{"formula": "Mn6SiGeC2", "sg": "I-42m, no. 121", "xc": "DFT-PBEsol", "remark": "doubtful", "V/N [A^3/atom]": 10.4}
{"formula": "YbNi2P2", "sg": "I4/mmm", "xc": "DFT-r2SCAN", "V/N [A^3/atom]": 13.7}
{"formula": "Rh2Co5RuNi4", "sg": "Cm", "xc": "SevenNet-0 (machine-learned potential)", "V/N [A^3/atom]": 11.7}
{"formula": "Pt4NiPd5Cu2", "sg": "I4/mmm, no. 139", "xc": "EAM (force field)", "V/N [A^3/atom]": 14.0}
{"formula": "Ag2AlBSe4", "sg": "I-4", "xc": "DFT-PBEsol", "V/N [A^3/atom]": 21.3}
{"formula": "Au6Sn2BiSb3", "sg": "Amm2, no. 38", "xc": "DFT-HSE06", "V/N [A^3/atom]": 23.7}
{"formula": "Sc2CoSi2", "sg": "P4/mbm", "xc": "DFT-r2SCAN", "V/N [A^3/atom]": 15.8}
{"formula": "MoCoNi2Si5", "sg": "I-4m2", "xc": "DFT-r2SCAN", "V/N [A^3/atom]": 13.3}
{"formula": "BaSrTlInI6", "sg": "R3, no. 146", "xc": "SevenNet-l3i5 (machine-learned potential)", "V/N [A^3/atom]": 51.3}
{"formula": "Li9BiSb2", "sg": "Immm, no. 71", "xc": "DFT-r2SCAN", "V/N [A^3/atom]": 17.9}
{"formula": "MgGa2GeO6", "sg": "C2/c, no. 15", "xc": "SevenNet-l3i5+D3(BJ) (machine-learned potential)", "V/N [A^3/atom]": 11.9}
{"formula": "CaMgMo2O8", "sg": "P422, no. 89", "xc": "DFT-r2SCAN", "V/N [A^3/atom]": 11.7}
{"formula": "GaAl7Sb7As", "sg": "Pmm2, no. 25", "xc": "SevenNet-l3i5 (machine-learned potential)", "V/N [A^3/atom]": 29.5}
{"formula": "Co5NiAl2", "sg": "Amm2, no. 38", "xc": "SevenNet-l3i5 (machine-learned potential)", "V/N [A^3/atom]": 11.4}
{"formula": "CsRb3Au4O4", "sg": "Imm2, no. 44", "xc": "DFT-r2SCAN", "V/N [A^3/atom]": 24.9}
{"formula": "FeRu3Al12", "sg": "Amm2, no. 38", "xc": "DFT-PBEsol", "V/N [A^3/atom]": 16.7}
{"formula": "NiAgCu4", "sg": "P-3m1, no. 164", "xc": "MACE-MPA-0 (machine-learned potential)", "V/N [A^3/atom]": 13.0}
{"formula": "Rh2Pt4In7Sn", "sg": "Pm", "xc": "PET-OMat-S (machine-learned potential)", "V/N [A^3/atom]": 21.5}
{"formula": "CaRhBi", "sg": "Pnma", "xc": "PET-OMat-S (machine-learned potential)", "V/N [A^3/atom]": 23.7}
{"formula": "HfPd2Au6", "sg": "C2/m, no. 12", "xc": "MACE-MPA-0 (machine-learned potential)", "V/N [A^3/atom]": 17.6}
{"formula": "Mn4AlFeCo2C8", "sg": "C2, no. 5", "xc": "MACE-MPA-0 (machine-learned potential)", "V/N [A^3/atom]": 9.6}
{"formula": "HfTiV3Mo2", "sg": "C2/m, no. 12", "xc": "DFT-r2SCAN", "V/N [A^3/atom]": 15.5}
{"formula": "La2TiN2S2", "sg": "I4/mmm", "xc": "SevenNet-l3i5 (machine-learned potential)", "V/N [A^3/atom]": 17.8}
{"formula": "TiGe2", "sg": "P6_222, no. 180", "experiment": "TiGe2 (Fddd): volume 15.97 Å³/atom (diffraction)", "xc": "DFT (LDA)", "V/N [A^3/atom]": 15.1}
{"formula": "MnBr2", "sg": "P6_3mc, no. 186", "xc": "rev-vdW-DF2", "V/N [A^3/atom]": 26.5}
{"formula": "Ta3NbRu5Co", "sg": "Cm", "xc": "DFT-r2SCAN", "V/N [A^3/atom]": 15.0}
{"formula": "ZrCd", "sg": "P4/nmm", "xc": "DFT-PBEsol", "V/N [A^3/atom]": 21.0}
{"formula": "RhNiGe", "sg": "F-43m, no. 216", "xc": "vdW-DF2", "V/N [A^3/atom]": 16.1}
{"formula": "La5PSe4", "sg": "I4/mmm", "xc": "r2SCAN+rVV10", "V/N [A^3/atom]": 28.0}
{"formula": "NaLuO2", "sg": "R-3m, no. 166", "xc": "MACE-MPA-0 (machine-learned potential)", "V/N [A^3/atom]": 13.3}
{"formula": "Zr4PdAg", "sg": "P4/mmm, no. 123", "xc": "SevenNet-l3i5 (machine-learned potential)", "V/N [A^3/atom]": 21.0}
{"formula": "V6MoSi", "sg": "Pm-3, no. 200", "xc": "PET-OMAD-S (machine-learned potential)", "V/N [A^3/atom]": 13.2}